γ-VH2 in Fm-3m, -0.5% biaxial strain in the (001) plane
functional: DFT-r2SCAN
phonon-limited in-plane resistivity ρ_ab at 300 K: 14.36 micro-ohm cm
300 K lattice-scattering resistivity along c: 13.54 micro-ohm cm
electron-phonon coupling strength λ: 0.353
conduction-electron mean free path at 300 K: 5.140 nm

CuAl in P6₃/mmc, #194
functional: DFT-r2SCAN
phonon-limited in-plane resistivity ρ_ab at 300 K: 8.936 micro-ohm cm
300 K lattice-scattering resistivity along c: 8.999 micro-ohm cm
electron-phonon coupling strength λ: 0.370
conduction-electron mean free path at 300 K: 12.80 nm
expt.: CuAl (C2/m): resistivity 8.7 μΩ cm (295 K); CuAl (body-centered orthorhombic): resistivity 11.4 μΩ cm

sudburyite (PdSb) in P63/mmc
functional: DFT-r2SCAN
phonon-limited in-plane resistivity ρ_ab at 300 K: 14.08 micro-ohm cm
300 K lattice-scattering resistivity along c: 15.76 micro-ohm cm
conduction-electron mean free path at 300 K: 7.606 nm

TiTaC₂ in P4/mmm, #123
functional: DFT-r2SCAN
phonon-limited in-plane resistivity ρ_ab at 300 K: 15.90 micro-ohm cm
300 K lattice-scattering resistivity along c: 14.28 micro-ohm cm
electron-phonon coupling strength λ: 0.530
conduction-electron mean free path at 300 K: 6.423 nm

Ti₂AlC MAX phase in P6₃/mmc, #194, biaxial ε_∥ = -0.75%, (0001) plane
functional: DFT-PBEsol
phonon-limited in-plane resistivity ρ_ab at 300 K: 8.347 micro-ohm cm
300 K lattice-scattering resistivity along c: 33.63 micro-ohm cm
electron-phonon coupling strength λ: 0.153
conduction-electron mean free path at 300 K: 15.98 nm
expt.: unstrained Ti2AlC (211 MAX phase, P63/mmc): resistivity 36 μΩ cm (300 K); unstrained Ti2AlC (P63/mmc): resistivity 40 μΩ cm (ceramic)

NbC in P6₃/mmc, #194, cell parameters taken from NbN
functional: DFT-PBEsol
phonon-limited in-plane resistivity ρ_ab at 300 K: 39.52 micro-ohm cm
300 K lattice-scattering resistivity along c: 25.45 micro-ohm cm
electron-phonon coupling strength λ: 1.092
conduction-electron mean free path at 300 K: 2.707 nm
expt.: unstrained NbC (Fm-3m): resistivity 19 μΩ cm, resistivity 34 μΩ cm (293 K); unstrained NbC (rock salt, Fm-3m): electron–phonon coupling constant 0.6 (powder, by McMillan's formula, specific heat and Tc with McMillan formula)

CaAl₂Ge₂ in P3̄m1, #164
functional: DFT-PBEsol
remark: doubtful
phonon-limited in-plane resistivity ρ_ab at 300 K: 44.75 micro-ohm cm
300 K lattice-scattering resistivity along c: 91.85 micro-ohm cm
electron-phonon coupling strength λ: 0.195
conduction-electron mean free path at 300 K: 14.62 nm

W, -3% biaxial (001) strain at constant perpendicular cell length
functional: DFT-r2SCAN
phonon-limited in-plane resistivity ρ_ab at 300 K: 4.103 micro-ohm cm
300 K lattice-scattering resistivity along c: 4.292 micro-ohm cm
electron-phonon coupling strength λ: 0.269
conduction-electron mean free path at 300 K: 20.62 nm
expt.: unstrained W (bcc, Im-3m): resistivity 5.49 μΩ cm (293 K), resistivity 5.6 μΩ cm, electron–phonon coupling constant 0.25

WSi in P6̄m2, #187
functional: DFT-r2SCAN
phonon-limited in-plane resistivity ρ_ab at 300 K: 19.19 micro-ohm cm
300 K lattice-scattering resistivity along c: 9.684 micro-ohm cm
electron-phonon coupling strength λ: 0.224
conduction-electron mean free path at 300 K: 13.48 nm

Cu, biaxial ε_∥ = +2.25%, (001) plane
functional: DFT-PBEsol
phonon-limited in-plane resistivity ρ_ab at 300 K: 1.721 micro-ohm cm
300 K lattice-scattering resistivity along c: 1.751 micro-ohm cm
electron-phonon coupling strength λ: 0.123
conduction-electron mean free path at 300 K: 39.14 nm
expt.: unstrained Cu (Fm-3m): resistivity 1.72 μΩ cm (OFHC copper), electron–phonon coupling constant 0.08 (femtosecond pump-probe reflectivity); unstrained Cu (fcc, Fm-3m): resistivity 1.7 μΩ cm (bulk)